Ba5Fe4S11 (Pmn21): theory against experiment

### Volume
| source | value | notes |
|---|---|---|
| r2SCAN+rVV10 | 25.67 Å³/atom | calculated |
| expt. | 25.83 Å³/atom | diffraction |